Calculated properties

1. ThCr2Si2-type LaPd2As2: LAK vL 4.30 km s⁻¹, transverse sound velocity 2.20 km s⁻¹, characteristic Debye temperature Θ 267 K; vs experiment: Debye temperature = 261 K (calorimetric, low-temperature specific heat)